According to GGA-PBE, AlB2-type titanium diboride has an elastic stiffness coefficient c33 of 451.0 GPa, an elastic stiffness coefficient c44 of 256.5 GPa, a Hill-averaged Poisson ratio of 0.123, an aggregate compressional wave velocity VP of 11.53 km/s, a polycrystalline transverse sound velocity of 7.558 km/s and a θD from the mean sound velocity of 1205 K. Experimentally, it has a C33 of 458.1 GPa (single crystal, 300 K), a C44 of 250 GPa (single crystal), a Poisson's ratio of 0.11 (polycrystal), a longitudinal speed of sound of 11.3 km/s (ceramic, average over several tests, plate impact tests), a transverse speed of sound of 7450 m/s (ceramic, ultrasonic) and a Debye temperature of 807 K (calorimetric, low-temperature heat capacity). At the GGA-PBEsol level, RbO3Cl [R3m] shows a heat of formation of -0.85 eV per atom. In the lab, it shows a formation enthalpy of -392.4 kJ/mol (298 K).